Computed values

optB88-vdW run on ordered W0.4Mo0.6S0.6Se1.4 (space group Cm, monoclinic), neutral point defect V_W (next to 2 S and 4 Se), vs. pure elements, 30 atoms/cell (remark: doubtful: it includes the strain energy of another functional's geometry) finished: formation energy E_f = 4.93 eV
HSE06@PBE run on Cd2MgSe3 (space group I-4m2, tetragonal), (100) surface, d_slab = 6.4 Å finished: calculated band gap = 2.60 eV
LDA run on Ge2PBr (space group Pmn21, orthorhombic), nanosheet, 2 layers thick finished: calculated band gap = 1.13 eV
HSE06@PBE run on GaPO4 (space group I-4, tetragonal), (100) surface, d_slab = 9.9 Å finished: calculated band gap = 5.14 eV [experiment: bulk GaPO4 (P3121): band gap = 7.1 eV]
GGA-PBEsol run on W3Ge2Si4 (space group Fmm2), (010) surface, 6.9 Å film finished: work function Φ = 4.48 eV
r²SCAN run on ordered Mg0.25Zn0.25Cd0.5O (space group Amm2, orthorhombic) finished: enthalpy of formation = -1.70 eV atom⁻¹
GGA-PBEsol run on rock-salt ZrN (space group Fm-3m, cubic), point defect Nb_Zr, substitution level 1/16 finished: average DOS within approximately ±0.4 eV of the Fermi level = 0.310 states/eV per atom
LDA run on NbSe2 (space group P63/mmc, hexagonal), neutral point defect V_Se, Nb-rich limit, 24-atom supercell (remark: doubtful: it includes the strain energy of another functional's geometry) finished: formation energy E_f = 1.24 eV
HSE06@PBE run on Ga5P2As3 (space group Imm2), (100) surface, 3.9 Å film finished: valence band maximum below the vacuum level = 5.81 eV
HSE06@PBE run on ordered Cd0.6Hg0.2Mg0.1Zn0.1Se (space group P1, triclinic) finished: calculated band gap = 1.20 eV
PBE+D3(BJ) run on ordered In0.5GaAl0.5S3 (space group Cm, monoclinic), nanosheet, 2 layers thick (remark: doubtful) finished: valence band maximum below the vacuum level = 6.30 eV
PBEsol+U run on GaF3 (space group R-3c, rhombohedral), point defect Cd_Ga, substitution level 1/8 finished: M_tot per cell = 1 μ_B, maximum spin magnetic moment on a single atom = 0.150 μ_B
HSE run on TaAs (space group I41md), (100) surface, 3.5 Å film finished: calculated band gap = 0.50 eV
r2SCAN+D3(BJ) run on ordered AlSe0.75S0.25 (space group P3m1, trigonal), neutral point defect Se_S, 32 atoms/cell finished: avg. 1NN radial relaxation around the defect (+ outward, − inward) = 0.047 Å, max. displacement of host atoms = 0.047 Å
r²SCAN run on A-type Y2O3 (space group P-3m1) finished: reciprocal of the direction-averaged inverse hole effective mass = 0.948 m_e
GGA-PBE run on rock-salt LuS (space group Fm-3m), (110) surface, 5.6 Å film (remark: doubtful) finished: average DOS within approximately ±0.2 eV of the Fermi level = 0.683 states/eV per atom
GGA-PBE run on ordered In0.5Al0.5P0.5As0.5 (space group R3m, rhombohedral), (11-20) surface, d_slab = 8.2 Å finished: calculated band gap = 1.36 eV
GGA-PBEsol run on Ti3AlC (space group Pm-3m, cubic), neutral point defect V_C, 35 atoms/cell finished: avg. 1NN radial relaxation around the defect (+ outward, − inward) = -0.055 Å, max. displacement of host atoms = 0.056 Å
WC run on TiPdSi (space group F-43m), (110) surface, 8.2 Å film finished: valence band maximum below the vacuum level = 3.88 eV
PW91 run on TiO2 (space group P42/nmc, tetragonal) finished: volume per atom = 10.1 Å^3/atom [experiment: TiO2 (P42/mnm): volume = 10.39 Å³/atom (diffraction)]
PBE+D3(BJ) run on α-GaTe, nanosheet, 1-layer slab finished: calculated band gap = 1.20 eV [experiment: GaTe (C2/m): band gap = 1.67 eV (nanostructure, 4 layers, room-temperature photoluminescence peak)]
GGA-PBEsol run on Ge2N2O (space group Cmc21, orthorhombic), (010) surface, d_slab = 5.8 Å (remark: doubtful: it includes the strain energy of another functional's geometry) finished: surface energy = 1.57 J m-2
r²SCAN run on PtNiGe (space group Pmmn), (100) surface, 7.0 Å film finished: work function Φ = 4.85 eV
r²SCAN run on HfGeO4 (space group I41/a, tetragonal), neutral point defect V_O, vs. pure elements, 24 atoms/cell (remark: doubtful: it includes the strain energy of another functional's geometry) finished: formation energy E_f = 4.49 eV
GGA-PBE run on W5Mo (space group Cmmm, orthorhombic), (010) surface, d_slab = 6.8 Å finished: average nearest-neighbor distance = 2.698 Å, extent of the slab's atomic coordinates along the surface normal = 4.373 Å, minimum interatomic distance = 2.689 Å
r2SCAN+D3(BJ) run on Lu2SO2 (space group Ima2, orthorhombic) (remark: doubtful: it includes the strain energy of another functional's geometry) finished: E_mix (ref. Lu2S3 and Lu2O3, both R-3c) = 49.82 meV atom⁻¹
SevenNet-l3i5 (machine-learned potential) run on Li4Cl3Br (space group R-3m), neutral Cl-on-Br antisite, 32-atom cell, from the pure elements finished: formation energy E_f = -0.47 eV
r2SCAN+rVV10 run on ordered AlTe0.5Se0.5 (space group R3m, rhombohedral), nanosheet, 2 layers thick (remark: doubtful) finished: electron affinity = 3.66 eV
GGA-PBE run on Bi2ScSbSe2Te4, neutral point defect Sb_Bi (6-fold site) in a sheet, 20 atoms/cell (remark: doubtful) finished: electron affinity = 4.57 eV
GGA-PBEsol run on TaP (space group P-6m2, hexagonal), (11-20) surface, d_slab = 9.9 Å finished: work function Φ = 4.22 eV
GGA-PBEsol run on Zn2CdS3 (space group Cmc21) finished: calculated band gap = 1.51 eV
GGA-PBE run on SnO2 (space group P42/nmc, tetragonal), (100) surface, d_slab = 7.2 Å finished: electron affinity = 6.34 eV [experiment: SnO2 (P42/mnm): electron affinity = 4.5 eV]